DFT results

[HSE06@PBE] Zr3Si5C8 [#81], +1.5% biaxial strain in the (100) plane: calculated E_gap = 1.1 eV
[PBE] beta′-AgZn, +2% biaxial strain in the (001) plane, other dimensions held: density of electronic states g(E) within roughly 0.2 eV on either side of the Fermi level = 0.256 states/eV per atom, mean carrier speed at the Fermi energy = 13.92 10⁵ m/s, E(ε) − E(0) = 6.169 meV atom⁻¹, mean in-plane stress σ∥ (positive = tensile) = 3.477 GPa
[PBEsol] siderite (FeCO3) [#167]: density of electronic states g(E) within roughly 0.2 eV on either side of the Fermi level = 0.902 states/eV per atom, spin polarisation near the Fermi level = -100 %, highest spin magnetic moment among all atomic sites = 3.587 Bohr magnetons; vs measured: ordered moment 5 μB (calcite type, for Fe, neutron diffraction)
[PBEsol] PdAuCu2Sn2 [#65] (remark: doubtful): density of electronic states g(E) within roughly 0.4 eV on either side of the Fermi level = 0.337 states/eV per atom
[LDA] MoTe2, sheet, -1.6% uniaxial strain in its plane, at right angles to a shortest lattice vector: hole effective mass (harmonic mean over directions) = 0.677 m_e, E(ε) − E(0) = 2.605 meV atom⁻¹, uniaxial stress (tension positive) = -1.486 N/m
[AM05] BAl2AsSb2 [#156]: formation energy = 0.1 eV/atom
[r2SCAN] Hf2SnSiO8 [#119], -3% biaxial strain in the (110) plane: lattice constant a = 6.704 angstrom, length of lattice vector c = 6.185 angstrom, density ρ = 7.564 g/cm3, average nearest-neighbor distance = 1.819 angstrom, shortest Sn–X distance (X in the first shell) = 1.893 angstrom, maximum distance from Sn to its first-shell neighbors = 1.893 angstrom
[SevenNet-l3i5+D3(BJ) (machine-learned potential)] Pb2ZrTiO6 [#44], +2.25% shear strain between [001] and [010]: E(ε) − E(0) = 0.776 meV atom⁻¹, shear stress τ = 0.946 GPa
[PET-OMat-S (machine-learned potential)] NbN [#109]: C44 = 189.6 GPa, VRH Poisson's ratio = 0.232, vL (polycrystal) = 8.549 km s⁻¹, polycrystalline shear wave velocity = 5.049 km s⁻¹, ΘD (elastic) = 746.1 K; vs measured: NbN (hexagonal epsilon-NbN, P63/mmc): Poisson's ratio 0.272 (ceramic, 300 K, ultrasonic interferometry), longitudinal speed of sound 8.77 km/s (ceramic, 300 K, ultrasonic interferometry), transverse speed of sound 4.91 km/s (ceramic, 300 K, ultrasonic interferometry), Debye temperature 738 K (ceramic, 300 K, from elastic constants, ultrasonic interferometry)
[r2SCAN] SnGeS3Se [#46]: maximum distance from Se to its first-shell neighbors = 2.672 angstrom
[rigid-ion Morse (force field)] tetragonal ZrO2, +2% uniaxial strain along [001] (remark: doubtful; without LO-TO splitting): ω_max(Γ) = 718 cm⁻¹; vs measured: unstrained ZrO2 (tetragonal, P42/nmc): highest zone-centre phonon 648 cm⁻¹ (powder, Raman spectroscopy)
[r2SCAN] AgCrMnO4 [#63]: net spin moment = 0.9 μ_B/atom